Pd5Sb2 (P63cm): calculated and measured properties

Volume: calculated: DFT (r2SCAN) 16.97 Å³/atom | experiment: 16.54 Å³/atom (diffraction)